First-principles data

Crystal, Space group, System, expt., Functional, Result
monoclinic HgZn6O7, C2, -, -, r2SCAN+rVV10, net magnetic moment μ 0.00 μB per atom
tetragonal ScGeO(101), P4/nmm, -, -, r2SCAN, work function 4.30 eV
HfMo7, C2/m, (021) surface, -, r2SCAN, work function 4.17 eV
CuAs2O4, P42/mbc, -, -, "r2SCAN+U, with faces that a learned potential relaxed and DFT didn't", 5 nm particle formation energy from slabs optimized with a machine learning potential rather than DFT -1.173 eV atom⁻¹
Pd6Si, Cmcm, -, -, r2SCAN, calculated E_gap 0.00 eV
trigonal BaZn2As2, P-3m1, -, "BaZn2As2 (tetragonal ThCr2Si2-type (beta), I4/mmm): band gap 0.23 eV (ceramic, four-probe dc conductivity)", HSE06, calculated E_gap 1.00 eV
cubic Ga4Si3P3N13, P-43n, -, -, HSE06, calculated minimum vertical gap between the valence and conduction bands 4.33 eV
orthorhombic Pd2Cu8AgAu13, Cmm2, -, -, r2SCAN, G 37 GPa; Young's modulus of elasticity 103 GPa
orthorhombic HfSn4O10, Pmma, -, -, HSE06, calculated minimum vertical gap between the valence and conduction bands 2.92 eV; calculated SOC-corrected band gap 2.93 eV
monoclinic LuTa2C3, C2/m, -, -, r2SCAN, G 208 GPa; Young's modulus of elasticity 495 GPa
triclinic (CO2)(TeF6), P-1, -, -, DD-r2SCANH with spin-orbit coupling, calculated E_gap 9.22 eV
tetragonal Ti25Mo5N29, P4/m, neutral nitrogen vacancy defect, -, PBEsol, ΔM_tot per vacancy 0.00 μB
rhombohedral ScNb3O6, R-3, -, -, r2SCAN, formation energy per atom -2.87 eV atom⁻¹
Cs2LiPO4, F-43m, -, -, r2SCAN, calculated E_gap 5.91 eV
monoclinic SrTi3O7, Cm, interstitial hydrogen atom, -, "derived from HSE06, and from the study of a defect (r2SCAN, against HSE06's band edges, with one trapped carrier's self-interaction removed), and from the study of a defect (r2SCAN, against HSE06's band edges)", E_form(H⁺) at the H donor level 0.97 eV
tetragonal TiSi2(110), I4/mmm, -, TiSi2 (Fddd): work function 4 eV (approximate mid-value of reported values), r2SCAN, work function 3.85 eV
tetragonal PuOTe, P4/nmm, -, -, r2SCAN, Wulff-shape surface energy Σγ_hkl A_hkl/ΣA_hkl 0.32 J/m2; proportion of the equilibrium particle surface occupied by the dominant facet type 65 %; flatness of the Wulff polyhedron 4.72; elongation of the equilibrium crystal habit 1; Wulff shape sphericity Ψ 0.65; formation energy at a particle size of 5 nm -2.342 eV atom⁻¹
orthorhombic ZnAl2As2Te, Pca2_1, -, -, r2SCAN, net magnetic moment μ 0.00 μB per atom
monoclinic Y2Be2SiO7, P2_1, -, Y2Be2SiO7 (P-421m): density 4280 kg/m³, r2SCAN, theoretical density 4.39 g/cm3; energy above the lowest-energy combination of other phases 35 meV atom⁻¹; E_coh per atom 6.78 eV atom⁻¹
orthorhombic Li2GaTi2IrO8, P2_12_12_1, -, -, r2SCAN+U, net magnetic moment μ 0.00 μB per atom
TlIn2F7, Cmmm, -, -, r2SCAN+rVV10, average volume per atom 15.1 Å³/atom
rhombohedral Na3LiSi3B9, R-3m, -, -, HSE06, calculated minimum vertical gap between the valence and conduction bands 2.05 eV
cubic Cu3Ti2Ta2O12(100), Pn-3, -, -, r2SCAN+U, ionisation energy 5.97 eV
LiMg7V15PO32, P1, -, -, r2SCAN+U, G 70 GPa; Young's modulus of elasticity 186 GPa